We ran r²SCAN+D3 on hexagonal iron germanide and found that its E_f is -0.01 eV/atom.
When orthorhombic PdSe2 (Pbca) is calculated with r²SCAN+D3, the lattice parameter a is 5.765 angstrom, the cell length b is 5.892 angstrom and the lattice constant c is 7.722 angstrom. In the lab, PdSe2 (Pbca) shows a = 5.741, b = 5.866, c = 7.691 Å (powder, on the paper's own axes).
We ran PBE0 on geversite (platinum diantimonide) and found that its calculated bandgap energy is 0.60 eV. Experimentally, it has a band gap of 0.11 eV (single crystal, thermal gap, from intrinsic region 120-300 K, resistivity vs temperature).
We ran vdW-DF-cx on Ni3Sn-type LaAl3 (P63/mmc) and found that its E_f is -0.45 eV/atom. Measurements on LaAl3 (P63/mmc) find a formation enthalpy of -176 kJ/mol (powder, direct calorimetry).
We ran BLYP on ilmenite-type cobalt titanate and found that its high-frequency dielectric constant ε∞ is 12.9. Experiment gives CoTiO3 (R-3) an electronic permittivity of 4.08 (ilmenite, single crystal, along c, 300 K, far-infrared reflectivity fit).
We ran RPBE on awaruite (FeNi3) and found that its net magnetization is 1.22 μ_B/atom. Measurements on it find a saturation moment per atom of 1.2 μB (Cu3Au type, 0 K, ordered state).
When schafarzikite (FeSb2O4) is calculated with vdW-DF2, the spin contribution to the Fe magnetic moment is 3.37 μ_B. As measured, it has an ordered moment of 3.8 μB (for Fe, roughly, at 4.2 K, by neutron diffraction, on a powder).
When cubic gadolinium gallium garnet (Gd3Ga5O12) (Ia-3d) is calculated with PBE0, the volume is 11.9 Å^3/atom. In the lab, it shows a volume of 11.87 Å³/atom (diffraction).
We ran r²SCAN+rVV10 on triclinic Ce6Si4S17 (P-1) and found that its net magnetization is 0.15 μ_B/atom.
When cubic europium hexaboride (EuB6) (Pm-3m) is calculated with DFT (PBE), the polycrystalline shear modulus G is 106 GPa, the E (polycrystalline average) is 258 GPa, the polycrystalline Poisson's ratio ν is 0.219, the second-order elastic constant C11 is 436 GPa, the second-order elastic constant C12 is 11.4 GPa and the second-order elastic constant C13 is 11.4 GPa. When it is measured, the C11 is 415 GPa (single crystal, 200 K, ultrasonic) and the C12 is 42 GPa (single crystal, 200 K, ultrasonic).
We ran DFT (PBE) on MnPSe3 (R-3) and found that its lattice parameter a is 6.390 angstrom and its lattice constant c is 22.892 angstrom. When it is measured, a = 6.387, c = 19.996 Å (rhombohedral layered van der Waals, hexagonal setting, diffraction).
We ran rVV10, under hydrostatic pressure on MnWO4 (P2/c) and found that its B0 is 128 GPa. Experiment gives it a bulk modulus of 131 GPa (single crystal, high-pressure single-crystal diffraction of Macavei and Schulz).
We ran G0W0@r²SCAN on hexagonal Zn2Mo3O8 (P63mc) (structure optimized with r2SCAN+U) and found that its calculated smallest direct gap is 2.93 eV. As measured, it has a smallest direct gap of 1.9 eV (single crystal, photoelectrochemical photocurrent spectrum).
When Na5Al3F14 (P4/mnc) is calculated with RPBE, the volume is 13.1 Å^3/atom. In experiments on it, the volume is 11.63 Å³/atom (diffraction).
When tetragonal diplatinum silicide is calculated with r²SCAN+rVV10, the E_coh is 6.44 eV/atom.
When chalcopyrite CuAlSe2 (I-42d) (on the r2SCAN structure) is calculated with HISS, the calculated bandgap energy is 2.83 eV. Experiment gives it a band gap of 2.7 eV (chalcopyrite, direct).